Hg$_{7}$ZnSe$_{3}$Te$_{5}$ in R3m was studied in PET-OMAD-S (machine-learned potential) (remark: without LO-TO splitting), where its highest phonon wavenumber at q = 0 (without LO–TO splitting) equals 181 cm⁻¹. Within SevenNet-l3i5 (machine-learned potential), Rb$_{2}$TaNbO$_{6}$ in Pmm2 (remark: without LO-TO splitting) is found to have a highest phonon wavenumber at q = 0 (without LO–TO splitting) of 857 cm⁻¹. Within PET-OMat-S (machine-learned potential), PdNi$_{3}$Si$_{8}$ in Cmmm (remark: without LO-TO splitting) is found to have a highest phonon wavenumber at q = 0 (without LO–TO splitting) of 361 cm⁻¹. Within PET-OMat-S (machine-learned potential), Ga2AlP3 in Imm2 (remark: without LO-TO splitting) is found to have a highest phonon wavenumber at q = 0 (without LO–TO splitting) of 425 cm⁻¹. Within MACE-MPA-0 (machine-learned potential), ordered AlAs$_{0.5}$Sb$_{0.5}$ in R3m (+1.5% biaxial strain in the (0001) plane, other dimensions held) (remark: without LO-TO splitting) is found to have a highest phonon wavenumber at q = 0 (without LO–TO splitting) of 319 cm⁻¹. As measured, SrSe (Fm-3m) has a zone-centre TO phonon of 141 cm⁻¹. rock-salt SrSe in Fm-3m was studied in DFT-r2SCAN (remark: without LO-TO splitting), where its highest phonon wavenumber at q = 0 (without LO–TO splitting) equals 137 cm⁻¹. SnZnO$_{2}$ in P4mm was studied in MACE-MPA-0+D3(BJ) (machine-learned potential) (remark: without LO-TO splitting), where its highest phonon wavenumber at q = 0 (without LO–TO splitting) equals 532 cm⁻¹. scandium(III) phosphate in I-4 (+2.4% biaxial strain in the (001) plane, other dimensions held) was studied in PET-OMAD-S (machine-learned potential) (remark: without LO-TO splitting), where its highest phonon wavenumber at q = 0 (without LO–TO splitting) equals 1006 cm⁻¹. WNb in Cmmm was studied in DFT (LDA) (remark: without LO-TO splitting), where its highest phonon wavenumber at q = 0 (without LO–TO splitting) equals 240 cm⁻¹. In experiments on InAs (P63mc), the highest zone-centre phonon is 217.2 cm⁻¹ (nanostructure, 78 K, Raman scattering). wurtzite InAs in P63mc was studied in PBEsol+D3(BJ) (remark: without LO-TO splitting), where its highest phonon wavenumber at q = 0 (without LO–TO splitting) equals 224 cm⁻¹. Tl$_{4}$VSnF$_{12}$ in P-3m1 was studied in MACE-MPA-0 (machine-learned potential) (remark: without LO-TO splitting), where its highest phonon wavenumber at q = 0 (without LO–TO splitting) equals 569 cm⁻¹. MgSnS$_{3}$ in P1 was studied in MACE-MPA-0 (machine-learned potential) (remark: without LO-TO splitting), where its highest phonon wavenumber at q = 0 (without LO–TO splitting) equals 355 cm⁻¹. ordered Sn$_{0.5}$Ge$_{0.5}$O$_{2}$ in Cmmm (+4.5% uniaxial strain along [100], other dimensions held) was studied in PET-MAD-S 1.6 (machine-learned potential) (remark: without LO-TO splitting), where its highest phonon wavenumber at q = 0 (without LO–TO splitting) equals 770 cm⁻¹. marcasite-type ruthenium diarsenide (+0.75% uniaxial strain along [010]) was studied in DFT-r2SCAN (remark: without LO-TO splitting), where its highest phonon wavenumber at q = 0 (without LO–TO splitting) equals 299 cm⁻¹. Within DFT (LDA), In$_{3}$Sn in Cmmm (remark: without LO-TO splitting) is found to have a highest phonon wavenumber at q = 0 (without LO–TO splitting) of 118 cm⁻¹. ordered Sn$_{0.2}$Ge$_{0.8}$ in R3m was studied in GFN1-xTB (tight binding) (remark: without LO-TO splitting), where its highest phonon wavenumber at q = 0 (without LO–TO splitting) equals 248 cm⁻¹.